ferroelectric LiNbO3 (R3c), at 3 GPa by DFT-PBEsol → calculated smallest direct gap 3.557 eV [lab value: LiNbO3 (R3c) at ambient pressure: smallest direct gap = 4.0 eV (single crystal, 298 K, direct transition)]
Al2Se3 (Cc), +2% biaxial strain in the (001) plane, other dimensions held by DFT-PBEsol → static dielectric constant 10
GaInMg$_2$Ba (I4mm, No. 107) by r²SCAN+D3(BJ)-ATM → formation energy -0.4 eV per atom
ordered AlAs$_{0.2}$Sb$_{0.8}$ (Cm, No. 8) by DFT (LDA) → calculated smallest direct gap 1.355 eV
SnYLa$_2$ (P4/mmm, No. 123) by SCAN+rVV10 → volume 30 Å³ per atom
ZnHfN2 (I-42d) by HSE06+BSE → refractive index at 589 nm with excitons 2.613
SnOs$_2$Ti (Fm$\bar{3}$m, No. 225) by HLE17 (remark: doubtful: the gap is so narrow that the bands may be crossed or inverted) → calculated smallest direct gap 0.417 eV
Pb4GeSn3 (P-43m) by rev-vdW-DF2 (remark: without LO-TO splitting) → highest zone-center phonon frequency 157 cm⁻¹
Sc2GeTe (P63/mmc), +1.2% uniaxial strain along [11-20] by DFT-HSE06 → calculated band gap 0.0 eV
Zn$_4$Cd$_4$S$_5$Se$_3$ (P3m1, No. 156) by PET-MAD-S 1.6 (machine-learned potential) → formation energy -0.8 eV per atom
InAuSe$_2$ (R$\bar{3}$m, No. 166) by DFT-HSE06 → density 7.041 g/cm³, mean distance to the nearest neighbour 2.493 Å, lattice constant a 4.089 Å, lattice constant c 22.95 Å, mean distance from the In site to its 6 nearest neighbours 2.754 Å
La4Ti2MgZnN2 (I4/mmm) by MACE-MPA-0 (machine-learned potential) → formation energy -0.7 eV per atom
α-Li$_2$O by DFT (LDA) (remark: without LO-TO splitting) → highest zone-center phonon frequency 561 cm⁻¹ [lab value: highest zone-centre phonon = 520 cm⁻¹ (antifluorite, powder, Raman spectroscopy)]
Au3Ge (Pm-3m) by vdW-DF3-opt2 → formation energy 0.1 eV per atom
HfOTe (P4/nmm) by DFT-r2SCAN → volume 20 Å³ per atom
GaLaOTe$_2$ (Pca2$_1$, No. 29) by DFT-HSE06 → volume 25 Å³ per atom